Calculated properties

hybrid DFT (HSE06) predicts that InGa2N3 (space group Cmc21) has a calculated minimum direct energy gap of 2.16 eV.
hybrid DFT (HSE06) predicts that ordered Zr0.5Ti0.5O2 (space group P2/c) has a calculated minimum direct energy gap of 5.15 eV, a crystallographic density Dx of 5.35 g/cc and an E_compound − E_competing phases of 20 meV per atom. In the lab, Zr0.5Ti0.5O2 (alloy, Pbcn) shows a band gap of 3.65 eV (diffuse reflectance at room temperature). In the lab, Zr0.5Ti0.5O2 (orthorhombic, Pbcn) shows a density of 5.15 g/cm³ (theoretical density from unit cell).
hybrid DFT (HSE06) predicts that Sn2(BF4)F3 (space group Pnma) has a calculated minimum direct energy gap of 5.41 eV and a calculated band-gap energy (incl. SOC) of 5.37 eV.
hybrid DFT (HSE06) gives chalcopyrite ZnGeP2 a calculated minimum direct energy gap of 2.02 eV and a calculated band-gap energy (incl. SOC) of 1.86 eV. Measurements on ZnGeP2 (I-42d) find a smallest direct gap of 2.39 eV (300 K, reflectance spectra) and a band gap of 2.1 eV (chalcopyrite).
hybrid DFT (HSE06) gives rutile SnO2 (space group P42/mnm) a calculated minimum direct energy gap of 2.93 eV and a crystallographic density Dx of 6.94 g/cc. Experimentally, it has a band gap of 3.8 eV (rutile, powder, UV-vis-NIR diffuse reflectance) and a density of 6.992 g/cm³ (cassiterite, tetragonal, X-ray).
hybrid DFT (HSE06) gives Rb2InGe4As7 (space group Cm) a calculated minimum direct energy gap of 0.89 eV and a calculated band-gap energy (incl. SOC) of 0.84 eV.
hybrid DFT (HSE06) gives WTc2P12 (space group C2/c) a calculated minimum direct energy gap of 0.73 eV and a calculated band-gap energy (incl. SOC) of 0.32 eV.
hybrid DFT (HSE06) predicts that LaO(O2) (space group Cmcm) has a calculated minimum direct energy gap of 1.46 eV.
hybrid DFT (HSE06) gives MgRu2O6 (space group P-31m) a calculated minimum direct energy gap of 2.00 eV.
hybrid DFT (HSE06) gives PmBr3 (space group P63/mmc) (remark: 4f levels left out) a calculated minimum direct energy gap of 3.52 eV and a calculated band-gap energy (incl. SOC) of 3.51 eV.
hybrid DFT (HSE06) predicts that brownmillerite-type Sr2In2O5 has a calculated minimum direct energy gap of 2.31 eV and a calculated band-gap energy (incl. SOC) of 2.31 eV.
hybrid DFT (HSE06) gives Na2SrO2 (space group P-3m1) a calculated minimum direct energy gap of 4.34 eV and a calculated band-gap energy (incl. SOC) of 4.32 eV.
hybrid DFT (HSE06) gives MgCN2 (space group I-42d) a calculated minimum direct energy gap of 5.74 eV.
hybrid DFT (HSE06) gives K2PdS2 (space group Immm) a calculated minimum direct energy gap of 2.82 eV.
hybrid DFT (HSE06) predicts that La3Si6N11 (space group P4bm) has a calculated minimum direct energy gap of 4.28 eV and a calculated band-gap energy (incl. SOC) of 4.28 eV.
hybrid DFT (HSE06) predicts that BaAg4Te3 (space group P4/mmm) has a calculated minimum direct energy gap of 1.05 eV.
hybrid DFT (HSE06) gives InSb2Se3 (space group P-3m1) a calculated minimum direct energy gap of 0.25 eV and a calculated band-gap energy (incl. SOC) of 0.09 eV.
hybrid DFT (HSE06) predicts that InSe (space group P-3m1) has a calculated minimum direct energy gap of 0.99 eV. Measurements on InSe (rhombohedral, R3m) find a smallest direct gap of 1.35 eV.
hybrid DFT (HSE06) gives Zr5Ti7O24 (space group Pc) a calculated minimum direct energy gap of 4.89 eV, a calculated band-gap energy (incl. SOC) of 4.89 eV, a crystallographic density Dx of 5.09 g/cc and an E_compound − E_competing phases of 28 meV per atom.
hybrid DFT (HSE06) gives clinopyroxene MgGeO3 (space group C2/c) a calculated minimum direct energy gap of 4.67 eV and a calculated band-gap energy (incl. SOC) of 4.53 eV. Experimentally, MgGeO3 (Pbca) has an optical gap of 5.68 eV (polycrystal, 295 K, diffuse reflectance).
hybrid DFT (HSE06) gives Rb2USi4O12 (space group P-1) a calculated minimum direct energy gap of 4.84 eV.
hybrid DFT (HSE06) gives ZnGaON (space group Pca21) a calculated minimum direct energy gap of 2.71 eV and a calculated band-gap energy (incl. SOC) of 2.71 eV.
hybrid DFT (HSE06) predicts that Tl2Cu2Hf3Se8 (space group C2/m) has a calculated minimum direct energy gap of 1.40 eV.
hybrid DFT (HSE06) predicts that Er2GeO5 (space group C2/c) (remark: 4f levels left out) has a calculated minimum direct energy gap of 5.72 eV and a calculated band-gap energy (incl. SOC) of 5.71 eV.
hybrid DFT (HSE06) predicts that Cd2Ta2O7 (space group C2/m) has a calculated minimum direct energy gap of 5.08 eV and a calculated band-gap energy (incl. SOC) of 4.83 eV. Experimentally, Cd2Ta2O7 (Fd-3m) has a band gap of 3.35 eV.
hybrid DFT (HSE06) predicts that Ag2MgSiSe4 (space group Pmn21) has a calculated minimum direct energy gap of 1.96 eV and a calculated band-gap energy (incl. SOC) of 1.96 eV.
hybrid DFT (HSE06) predicts that diopside (CaMgSi2O6) (space group C2/c) has a calculated minimum direct energy gap of 7.03 eV.
hybrid DFT (HSE06) gives double perovskite La2MgSnO6 a calculated minimum direct energy gap of 6.12 eV.
hybrid DFT (HSE06) gives Pb4SnTe5 (space group R-3m) a calculated minimum direct energy gap of 0.92 eV and a calculated band-gap energy (incl. SOC) of 0.12 eV. In the lab, Pb0.8Sn0.2Te (alloy, Fm-3m) shows a band gap of 0.21 eV (300 K, p-type, near-surface region, from extrapolation of capacitance curve, electrolyte capacitance-voltage) and a band gap of 0.21 eV (300 K, p-type, electrolyte contact, near-surface region, capacitance-voltage extrapolation).
hybrid DFT (HSE06) gives Ba4P3 (space group Pbam) a calculated minimum direct energy gap of 1.49 eV and a calculated band-gap energy (incl. SOC) of 1.36 eV.
HSE06+D3 gives Ag4Hg3Sn2Se9 (space group P1) a calculated minimum direct energy gap of 0.87 eV, a calculated band-gap energy (incl. SOC) of 0.81 eV, a crystallographic density Dx of 6.93 g/cc and an E_compound − E_competing phases of 33 meV per atom.
hybrid DFT (HSE06) gives SrHgAs2O7 (space group P-1) a calculated minimum direct energy gap of 3.26 eV.